{"formula": "VS2", "sg": "P63/mmc", "xc": "rVV10", "N(E) within ~0.4 eV of E_F [states/eV per atom]": 0.550, "spin polarization around the Fermi energy [%]": -10.80, "maximum site-projected spin moment [μ_B]": 0.735}
{"formula": "TaPd₂", "sg": "Immm, orthorhombic", "case": "-2.25% (100) biaxial strain", "xc": "r²SCAN+rVV10", "cell volume per atom [Å^3/atom]": 15.2, "lab value": "unstrained TaPd2 (Immm): volume = 15.36 Å³/atom (diffraction)"}
{"formula": "HfTaNbIr", "sg": "F-43m, cubic", "xc": "GGA-PBEsol", "electrical resistivity at 300 K [uOhm cm]": 18.9}
{"formula": "Sr₂MgAlIn₂", "sg": "Cm, monoclinic", "case": "+2.25% uniaxial deformation along [010]", "xc": "HSEsol+SOC", "cell volume per atom [Å^3/atom]": 28.3}
{"formula": "In₂Ga₂PAs₃", "sg": "Pmm2, orthorhombic", "xc": "DD-RSH-CAM", "calculated min. direct gap [eV]": 0.844}
{"formula": "ordered Ag₂Te₀.₅Se₀.₅", "sg": "P4mm, tetragonal", "xc": "HSE06+D3(BJ)", "remark": "doubtful: it includes the strain energy of another functional's geometry", "formation energy [eV per atom]": -0.01}
{"formula": "NiAgIn₄", "sg": "P4/mmm, tetragonal", "xc": "GGA-PBEsol", "N(E) within ~0.2 eV of E_F [states/eV per atom]": 0.366, "Voigt–Reuss–Hill shear modulus [GPa]": 27.96, "Young's modulus (Voigt–Reuss–Hill average) [GPa]": 74.67, "elastic constant C11 [GPa]": 114.1, "elastic constant C12 [GPa]": 55.76, "elastic constant C13 [GPa]": 60.24}
{"formula": "Al5P2AsN2", "sg": "I-4m2", "xc": "HSE06 hybrid DFT", "cell volume per atom [Å^3/atom]": 16.0}